K2AgSbO4 (I-4, No. 82) | DFT-PBEsol | volume per atom 18.0 A^3/atom
TiSnPtSe6 (P312, No. 149) | r2SCAN+rVV10 | volume per atom 24.2 A^3/atom
ZrHfSe4 (P2/m) | r2SCAN+rVV10 | volume per atom 25.4 A^3/atom
NbGe (P213) | DFT-HSE06 | volume per atom 16.7 A^3/atom
1T-silicon ditelluride | SCAN+rVV10 | volume per atom 27.9 A^3/atom
Ti2Ni3Pd3 (C222, No. 21) | OFR2 | volume per atom 13.1 A^3/atom
VTe2 (vanadium ditelluride) (P-6m2, No. 187), -1% isotropic strain within the (0001) plane | rVV10 | volume per atom 27.1 A^3/atom [observed: unstrained VTe2 (C2/m): volume = 24.47 Å³/atom (diffraction)]
SrMg2CuGa (I4mm, No. 107) | MS2 | volume per atom 23.0 A^3/atom